Calculated properties

1. wolframite InTaO4 (space group P2/c): LDA mean electron effective mass 1.02 m_e
2. cubic K3Sb (space group Fm-3m): PBEsol+D3(BJ) mean electron effective mass 0.11 m_e
3. c-boron nitride, +1% (111) biaxial strain, out-of-plane dimension fixed: non-SCC DFTB (tight binding) mean electron effective mass 0.54 m_e
4. BeCdSSe (space group No. 156), biaxially strained by -0.75% in the (0001) plane: GLLB-SC mean electron effective mass 0.20 m_e
5. zinc-blende aluminum phosphide, biaxially strained by -1% in the (001) plane: PBE+D3 mean electron effective mass 0.33 m_e
6. sphalerite zinc telluride, uniaxial ε_[111] = +3%, ε⊥ = 0: PBEsol mean electron effective mass 0.08 m_e; vs observed: unstrained ZnTe (cubic, F-43m): electron mass = 0.122 m_e
7. Ruddlesden-Popper strontium orthotitanate, biaxially strained by -2% in the (001) plane: r2SCAN (remark: doubtful) mean electron effective mass 0.62 m_e
8. rutile-type silica, external pressure of 2 GPa: LDA mean electron effective mass 0.47 m_e; vs observed: SiO2 (amorphous): electron mass = 0.5 m_e (film, tunnelling effective mass, thermally grown thin oxide, Fowler-Nordheim tunnelling)
9. zinc-blende ZnO: LDA mean electron effective mass 0.12 m_e; vs observed: ZnO (hexagonal (C6v), P63mc): electron mass = 0.28 m_e (single crystal)
10. GaAlO3 (space group No. 160), biaxially strained by +0.5% in the (0001) plane: r²SCAN+D3(BJ) mean electron effective mass 0.33 m_e
11. B2NP (space group Amm2): PBE+D3 mean electron effective mass 0.60 m_e
12. vacancy-ordered double perovskite cesium tin(IV) chloride (space group No. 225): GLLB-SC mean electron effective mass 0.72 m_e
13. antifluorite lithium selenide, external pressure of 6 GPa: PBE mean electron effective mass 0.35 m_e
14. Rb2PtC2 (space group No. 164): PBEsol mean electron effective mass 0.27 m_e
15. rock-salt BaS (space group Fm-3m), -0.5% biaxial strain in the (001) plane: PBE+D3(BJ)+SOC (remark: doubtful) mean electron effective mass 0.43 m_e
16. lanthanum oxytelluride (space group No. 139), biaxially strained by +3% in the (001) plane: PBE (remark: doubtful) mean electron effective mass 1.52 m_e
17. rock-salt strontium telluride (space group No. 225), +1.6% (001) biaxial strain, out-of-plane dimension fixed: PBEsol (remark: doubtful) mean electron effective mass 0.35 m_e
18. Cu2O (space group Pn-3m), -0.5% biaxial strain in the (001) plane: rev-vdW-DF2 mean electron effective mass 0.94 m_e; vs observed: unstrained Cu2O (cuprite, Pn-3m): electron mass = 0.99 m_e
19. silver aluminum telluride (space group No. 122): r²SCAN+rVV10 mean electron effective mass 0.13 m_e
20. ordered ZnS0.5Te0.5 (space group No. 160), uniaxial [0001] strain of -1.5%: WC (remark: doubtful: the gap is so narrow that the bands may be inverted) mean electron effective mass 0.11 m_e
21. zinc-blende Si0.5Ge0.5, biaxially strained by +0.5% in the (001) plane: GLLB-SC mean electron effective mass 0.28 m_e
22. InB3N4 (space group No. 215), biaxially strained by -0.75% in the (001) plane: r2SCAN mean electron effective mass 0.84 m_e
23. half-Heusler HfPtGe (space group F-43m): WC mean electron effective mass 0.94 m_e
24. zinc-blende AlAs (space group F-43m), at 6 GPa: PBEsol mean electron effective mass 0.29 m_e; vs observed: AlAs (zincblende, F-43m) at ambient pressure: electron mass = 0.35 m_e (X minimum)
25. CsZnCl3 (space group No. 221): r2SCAN mean electron effective mass 0.24 m_e
26. calcite calcium carbonate (space group No. 167), external pressure of 20 GPa: PBEsol (remark: doubtful) mean electron effective mass 1.50 m_e
27. brucite MgH2O2 (space group No. 164): PBEsol+D3(BJ) mean electron effective mass 0.49 m_e
28. BaMg2Sb2 (space group No. 164), external pressure of 3 GPa: PBEsol mean electron effective mass 0.31 m_e
29. zirconium silicate (space group No. 141): PBE (remark: doubtful) mean electron effective mass 2.76 m_e
30. NaCl-type calcium selenide: revPBE+D3(BJ) mean electron effective mass 0.36 m_e
31. BeZnS2 (space group No. 115): r2SCAN mean electron effective mass 0.41 m_e
32. NaInSe2 (space group No. 166), fixed NaInS2 cell: optB88-vdW mean electron effective mass 0.31 m_e